DFT results

| Crystal | Space group | Theory | Remark | Result | experimental value |
|---|---|---|---|---|---|
| BiSbSe2Te | R3m | PET-OMAD-S+D3(BJ) (machine-learned potential) | - | VRH shear modulus G 23.45 GPa; Hill-averaged Young's modulus 60.54 GPa; single-crystal elastic constant C11 82.08 GPa; single-crystal elastic constant C12 27.35 GPa; single-crystal elastic constant C13 37.98 GPa; single-crystal elastic constant C33 63.44 GPa | - |
| Zr3C2 | R3m | PET-OMat-S (machine-learned potential) | - | VRH shear modulus G 75.22 GPa; Hill-averaged Young's modulus 192.0 GPa; single-crystal elastic constant C11 307.0 GPa; single-crystal elastic constant C12 82.60 GPa; single-crystal elastic constant C13 58.47 GPa; single-crystal elastic constant C33 279.8 GPa | - |
| YSc2N3 | P-3m1 | DFT (PBE) | doubtful | VRH shear modulus G 135.6 GPa; Hill-averaged Young's modulus 325.4 GPa; single-crystal elastic constant C11 361.7 GPa; single-crystal elastic constant C12 93.11 GPa; single-crystal elastic constant C13 84.85 GPa; single-crystal elastic constant C33 379.3 GPa | - |
| monoclinic GaLuO3 | C2/m | MACE-MPA-0 (machine-learned potential) | - | VRH shear modulus G 59.21 GPa; Hill-averaged Young's modulus 154.6 GPa | - |
| monoclinic SnHfS2Se2 | P2/m | PET-OMAD-S+D3(BJ) (machine-learned potential) | - | VRH shear modulus G 26.98 GPa; Hill-averaged Young's modulus 66.86 GPa; Voigt-Reuss-Hill Poisson ratio ν_VRH 0.239 | - |
| In2Ga5P7 | R3m | PET-OMat-S (machine-learned potential) | - | VRH shear modulus G 41.29 GPa; Hill-averaged Young's modulus 103.4 GPa; single-crystal elastic constant C11 128.7 GPa; single-crystal elastic constant C12 40.72 GPa; single-crystal elastic constant C13 34.79 GPa; single-crystal elastic constant C33 148.3 GPa | - |
| GaSb | - | DFT (PBE) | doubtful: the k-mesh, or the interpolation on it, may be too coarse | VRH shear modulus G 20.05 GPa; Hill-averaged Young's modulus 52.24 GPa; single-crystal elastic constant C11 67.28 GPa; single-crystal elastic constant C12 32.47 GPa; single-crystal elastic constant C44 22.04 GPa; Voigt-Reuss-Hill Poisson ratio ν_VRH 0.302 | shear modulus 34.2 GPa (isotropic average of measured elastic constants), Young's modulus 76 GPa (sphalerite), C11 88.39 GPa (298 K, ultrasonic wave velocities), C12 40.4 GPa (ZnS type, single crystal, adiabatic), C44 43.3 GPa (single crystal, 298 K, adiabatic), Poisson's ratio 0.3 (sphalerite) |
| Hf2TaC3 | I4/mmm | MACE-MPA-0 (machine-learned potential) | - | VRH shear modulus G 227.8 GPa; Hill-averaged Young's modulus 552.0 GPa; single-crystal elastic constant C11 617.7 GPa; single-crystal elastic constant C12 193.4 GPa; single-crystal elastic constant C13 146.0 GPa; single-crystal elastic constant C33 665.5 GPa | - |